Calculated properties

Crystal & Space group & Functional & Remark & Result & experimental value \\
\hline
SF2 & P41212 & r²SCAN+D4 & - & energy of formation -1.09 eV per atom & - \\
CrGe2O6 & Amm2 & r²SCAN+U & - & energy of formation -1.95 eV per atom & - \\
Ca3Fe4O9 & C2/m & r²SCAN+U & - & largest atomic moment 3.89 μB; magnetisation 0.00 T; lead of parallel spins over the best other order -82 meV per magnetic atom & - \\
ThCr2Si2-type TlCo2Se2 & I4/mmm & r²SCAN, by a search for non-collinear orders & - & net moment with spins free to turn 0.00 μB per formula unit & - \\
Ni2AsO6 & P312 & r²SCAN+U & - & volume 9.4 Å³ per atom & - \\
MoSeCl3 & C2/c & r²SCAN+rVV10 & - & volume 24.2 Å³ per atom & volume = 24.53 Å³/atom (293 K, diffraction) \\
CdGaAlTe4 & Pc & HSE06 & - & calculated band gap 2.19 eV & - \\
Hg3O2Cl & P-1 & r²SCAN+D4 & - & volume 21.4 Å³ per atom & - \\
Cs2AgCuO2 & Pnnm & r2SCAN & - & calculated band gap 1.41 eV & - \\
SrCuAs2 & P4/nmm & PBE & - & net moment 0.00 μB per atom & - \\
Ag2IBr & Pna21 & r²SCAN+rVV10 & - & density 5.48 g/cm³; energy above competing phases 48 meV/atom; cohesive energy 2.62 eV/atom & - \\
SrI2 & C2/m & r²SCAN+rVV10 & - & density 3.39 g/cm³; cohesive energy 3.51 eV/atom & SrI2 (Pbca): density = 4.549 g/cm³ (298 K), cohesive energy = 234.3 kcal/mol (298 K) \\
ScFeH4 & Cmcm & r2SCAN & - & density 4.09 g/cm³; energy above competing phases 42 meV/atom; cohesive energy 3.37 eV/atom; states at Fermi level 0.15 per eV per atom & - \\
UO2Cl & Cmcm & r²SCAN+rVV10 & - & volume 19.1 Å³ per atom & - \\
BaSnF6 & P63/mmc & PBE & - & density 3.18 g/cm³; energy above competing phases 11 meV/atom; cohesive energy 4.56 eV/atom & - \\
MnNbF6 & P-1 & r2SCAN & - & net moment 0.00 μB per atom & - \\
NaYBe2F8 & I-4m2 & HSE06 & - & volume 11.7 Å³ per atom & - \\
BaZn2Ge2 & I4/mmm & PBE & - & density 6.18 g/cm³; energy above competing phases -40 meV/atom; cohesive energy 2.71 eV/atom; states at Fermi level 0.19 per eV per atom & - \\
Li2MgGeO4 & Pmn21 & r²SCANh & - & calculated least direct gap 5.70 eV; density 3.41 g/cm³; energy above competing phases -14 meV/atom & band gap = 5.47 eV (orthorhombic Pmn2_1, powder, 300 K, diffuse reflectance spectroscopy) \\
Er2Si2O7 & C2/m & GW (G₀W₀@r²SCAN) & 4f levels left out & calculated band gap 7.72 eV & - \\
Mg8Zr2As3Se7 & P-6m2 & LDA & - & density 4.88 g/cm³; states at Fermi level 0.32 per eV per atom & - \\
Tl3AuSe2 & R-3c & r²SCAN+rVV10 & - & energy of formation -0.28 eV per atom & - \\
ordered ZnSe0.8S0.2 & R3m & r2SCAN & - & density 5.08 g/cm³; energy above competing phases 8 meV/atom; cohesive energy 2.91 eV/atom & - \\
CuCN2 & Cmcm & r²SCAN+rVV10 & - & energy of formation 0.28 eV per atom & - \\